compound; symmetry; system; method; remark; result; experiment
Ac2NOCl; P3m1; -; hybrid DFT (HSE06); -; "theoretical maximum gap around the Fermi energy 2.721 eV; theoretical energy separation between the highest filled and lowest empty states 2.721 eV"; -
ZnHg5S3Se3; P3m1; phosphorus-on-sulfur substitution (site 3 of 3), 1 in 9; hybrid DFT (HSE06); -; "theoretical maximum gap around the Fermi energy 0.333 eV; theoretical energy separation between the highest filled and lowest empty states 0.000 eV"; -
Al3Ga3N5P; Cm; neutral aluminum antisite on the gallium site (site 1 of 3), 36-atom cell; HSE12s; -; "theoretical maximum gap around the Fermi energy 0.966 eV; theoretical energy separation between the highest filled and lowest empty states 0.966 eV"; -
strontium bismuth sulfide (SrBi2S4); R-3m; tin-on-bismuth substitution, 1 in 8; r2SCAN+rVV10; -; "theoretical maximum gap around the Fermi energy 0.519 eV; theoretical energy separation between the highest filled and lowest empty states 0.226 eV"; -
Ba3V2O8; R-3m; H substituting for O (5-fold site), 1 in 16; hybrid DFT (HSE06); -; "theoretical maximum gap around the Fermi energy 2.751 eV; theoretical energy separation between the highest filled and lowest empty states 2.751 eV; total magnetization of the cell 1 μB; maximum spin magnetic moment on a single atom 0.703 μB"; undoped Ba3V2O8 (R-3m): band gap 3.57 eV (powder, UV-vis diffuse reflectance)
Cd4SSe3; P3m1; mercury-on-cadmium substitution (site 3 of 8), 1 in 24; hybrid DFT (HSE06); -; "theoretical maximum gap around the Fermi energy 1.478 eV; theoretical energy separation between the highest filled and lowest empty states 1.478 eV"; -
InSbO3; R3m; germanium-on-antimony substitution, 1 in 7; hybrid DFT (HSE06); -; "theoretical maximum gap around the Fermi energy 2.286 eV; theoretical energy separation between the highest filled and lowest empty states 2.286 eV; total magnetization of the cell 1 μB; maximum spin magnetic moment on a single atom 0.156 μB"; -
ZnGeO3 ilmenite; -; selenium-on-germanium substitution, 1 in 8; hybrid DFT (HSE06); -; "theoretical maximum gap around the Fermi energy 3.065 eV; theoretical energy separation between the highest filled and lowest empty states 3.065 eV"; -
Sr2SnO4; Cmce; W substituting for Sr, 1 in 8; rMS-RPBEl; -; "theoretical maximum gap around the Fermi energy 1.325 eV; theoretical energy separation between the highest filled and lowest empty states 1.325 eV"; undoped Sr2SnO4 (Cmce): optical gap 4.6 eV (roughly, at an unstated temperature, by optical absorption)
magnesium mercury sulfide (Mg2HgS3); Fdd2; cadmium-on-mercury substitution, 12.5% Cd; B1WC; -; "theoretical maximum gap around the Fermi energy 2.763 eV; theoretical energy separation between the highest filled and lowest empty states 2.763 eV"; -
alpha-V2Zn3O8; -; iron-on-zinc substitution (site 1 of 2), 1 in 6; HSEsol; -; "theoretical maximum gap around the Fermi energy 2.446 eV; theoretical energy separation between the highest filled and lowest empty states 2.446 eV; total magnetization of the cell 4 μB; maximum spin magnetic moment on a single atom 3.549 μB"; undoped V2Zn3O8 (Cmce): band gap 2.96 eV (powder, UV-vis absorption edge with integrating sphere)
CoN2O2I; Pnma; S substituting for N (site 1 of 2), 1 in 16; GAM; -; "theoretical maximum gap around the Fermi energy 0.346 eV; theoretical energy separation between the highest filled and lowest empty states 0.346 eV"; -
CaB4O7; Pmn21; Ga substituting for B (site 2 of 2), 1 in 16; PBEsol+D3; -; "theoretical maximum gap around the Fermi energy 6.073 eV; theoretical energy separation between the highest filled and lowest empty states 6.073 eV"; -
Ag2SiS3; P2_1/c; selenium-on-sulfur substitution (site 3 of 3), 1 in 12; DD-RSH-CAM; -; "theoretical maximum gap around the Fermi energy 3.033 eV; theoretical energy separation between the highest filled and lowest empty states 3.033 eV"; -
fluorite CaF2; -; oxygen-on-fluorine substitution, 3.12% O; DFT (r2SCAN); doubtful: the cell's symmetry or starting geometry may have kept it from a lower structure; "theoretical maximum gap around the Fermi energy 6.333 eV; theoretical energy separation between the highest filled and lowest empty states 0.000 eV"; undoped CaF2 (Fm-3m): band gap 12.0 eV (approximate value)
Zn2Rb2OS2; C2/m; neutral missing oxygen atom, 28-atom cell; HISS; -; "theoretical maximum gap around the Fermi energy 3.273 eV; theoretical energy separation between the highest filled and lowest empty states 3.273 eV"; -
RbBC4N4; I4_1/a; -; hybrid DFT (HSE06); -; "theoretical maximum gap around the Fermi energy 7.870 eV; theoretical energy separation between the highest filled and lowest empty states 7.870 eV"; -
Ga4Se3S; C2/m; bismuth-on-sulfur substitution, 1 in 4; TM; doubtful; theoretical maximum gap around the Fermi energy 0.704 eV; -
AlIn3P2Sb2; Amm2; neutral phosphorus antisite on the antimony site (next to 2 Al and 2 In), 32-atom cell; r2SCAN+SOC; -; "theoretical maximum gap around the Fermi energy 0.266 eV; theoretical energy separation between the highest filled and lowest empty states 0.266 eV"; -
barium lanthanum tantalum oxide (Ba2LaTaO6); R-3; magnesium-on-barium substitution, 25% Mg; hybrid DFT (HSE06); -; "theoretical maximum gap around the Fermi energy 5.125 eV; theoretical energy separation between the highest filled and lowest empty states 5.125 eV"; -
bridgmanite (MgSiO3); Pnma; As substituting for Mg, 1 in 8; HISS; doubtful; theoretical maximum gap around the Fermi energy 3.094 eV; undoped MgSiO3 (enstatite, Pbca): band gap 8.8 eV (300 K, normal-incidence specular reflectance)
Na2LiRhH6; P-3m1; -; DD-r2SCANH; -; "theoretical maximum gap around the Fermi energy 5.366 eV; theoretical energy separation between the highest filled and lowest empty states 5.366 eV"; -
scandium zinc chromium oxide (ScZnCrO4); Imma; -; DD-r2SCANH; -; "theoretical maximum gap around the Fermi energy 5.040 eV; theoretical energy separation between the highest filled and lowest empty states 5.040 eV; maximum spin magnetic moment on a single atom 2.589 μB"; -
Sc2BiSbTe6; Cm; -; r2SCAN+D3(BJ)-ATM; -; "theoretical maximum gap around the Fermi energy 1.002 eV; theoretical energy separation between the highest filled and lowest empty states 1.002 eV"; -